Computed values

Formula	Space group	Case	experimental value	Method	Calculated Eg [eV]
strontium zinc germanide (SrZn2Ge2)	I4/mmm	-1% biaxial strain in the (001) plane	unstrained SrZn2Ge2 (I4/mmm): band gap 0 eV (metallic, no gap)	r2SCAN meta-GGA	0.0
ZrIr4Zn	F-43m	-	-	r2SCAN meta-GGA	0.0